Computed values

Formula	Space group	Case	Theory	Remark	Highest optical phonon frequency at Γ [cm^-1]	experimental value
SnO2	P4_2/mnm	with the lattice vectors of RuO2	SevenNet-0 (machine-learned potential)	without LO-TO splitting	896	unstrained SnO2 (rutile, P42/mnm): highest zone-centre phonon = 782 cm⁻¹ (single crystal, B2g)
NbZrO4	P4/nbm	-	MACE-MPA-0 (machine-learned potential)	without LO-TO splitting	600	-
Mg2ZrTiO6	Pmm2	-	MACE-MPA-0+D3(BJ) (machine-learned potential)	without LO-TO splitting	836	-
B5P2As2Sb	Imm2	-	GFN1-xTB (tight binding)	without LO-TO splitting	753	-
ZnTiIr2	Fm-3m	(111)-plane biaxial strain: -2.4%	r2SCAN	without LO-TO splitting	279	-
NiRu	P4/mmm	-	revPBE	without LO-TO splitting	221	-
EuGe2-type CaSi2	-	(11-20)-plane biaxial strain: -0.75%	LDA	without LO-TO splitting	446	unstrained CaSi2 (layered Zintl phase, R-3m): highest zone-centre phonon = 415 cm⁻¹ (powder, Raman spectroscopy)
ScGa3O6	R3	-	PBE	without LO-TO splitting	640	-
α-GeTe	R3m	-2.4% biaxial strain in the (10-10) plane	PBEsol	without LO-TO splitting	131	unstrained GeTe (rhombohedral, R3m): highest zone-centre phonon = 122 cm⁻¹ (A1 mode, Raman)
InScN2	R3m	-	PBEsol	without LO-TO splitting	587	-
GaAl2As3	Imm2	-	GFN1-xTB (tight binding)	without LO-TO splitting	332	-
NbAs	I4_1md	with the lattice vectors of NbP	PBE	without LO-TO splitting	303	unstrained NbAs (non-centrosymmetric body-centred tetragonal (NbAs type), I41md): highest zone-centre phonon = 268.2 cm⁻¹ (single crystal, 300 K, polarized micro-Raman)
Sn2GeSi	P3m1	-	RPBE	without LO-TO splitting	320	-
Co3HgC	Pm-3m	-	MACE-MPA-0 (machine-learned potential)	without LO-TO splitting	456	-
trigonal Te	P3_221	-	PBEsol+D3	without LO-TO splitting	132	highest zone-centre phonon = 142 cm⁻¹ (Raman)
LaSbTi2O6	R3	-	PET-OMat-S (machine-learned potential)	without LO-TO splitting	560	-
rocksalt NaCl	Fm-3m	-	PBE+D3	without LO-TO splitting	151	NaCl (Fm-3m): highest zone-centre phonon = 164 cm⁻¹ (film, far-infrared transmission)
HfSe2	-	atomically thin sheet, +1.6% in-plane uniaxial strain perpendicular to the shortest lattice vector	MACE-MPA-0 (machine-learned potential)	without LO-TO splitting	205	-
LiGaC	P6_3/mmc	-	MS2	without LO-TO splitting	695	-
Na4AsF	R-3m	-	PET-MAD-S 1.6 (machine-learned potential)	without LO-TO splitting	424	-
Hf2Mo3C5	R-3m	-	PET-MAD-S 1.6 (machine-learned potential)	without LO-TO splitting	638	-
TaTe4	P4/mcc	-1.2% biaxial strain in the (001) plane	PBEsol	without LO-TO splitting	184	-
ZrTiCo2Bi2	P-4m2	with the lattice vectors of ZrTiCo2Sb2	r2SCAN	without LO-TO splitting	276	-
KCdCO3F	P-6m2	-	r2SCAN	without LO-TO splitting	1470	highest zone-centre phonon = 1432 cm⁻¹ (powder, FTIR absorption in KBr)
Al3P2As	Imm2	-	GFN1-xTB (tight binding)	without LO-TO splitting	402	-
wurtzite CdS	P63mc	-	optB88-vdW	without LO-TO splitting	290	CdS (F-43m): highest zone-centre phonon = 246 cm⁻¹ (film, 4.1 nm, 100 K, in situ resonant Raman)
Pb2TiSnO6	P4/mmm	-	PBE	without LO-TO splitting	739	-
HfZn2Al	P4/mmm	-	PBEsol	without LO-TO splitting	312	-
Mg2CdZnSe4	P3m1	-	BLYP+D3(BJ)	without LO-TO splitting	332	-
Ba2PTaO6	P4/mmm	-	LDA	without LO-TO splitting	647	-
HfTaNb4N6	Pm	-	PET-OMAD-S (machine-learned potential)	without LO-TO splitting	650	-
NaAgClBr	R3m	-	PBE	doubtful; without LO-TO splitting	164	-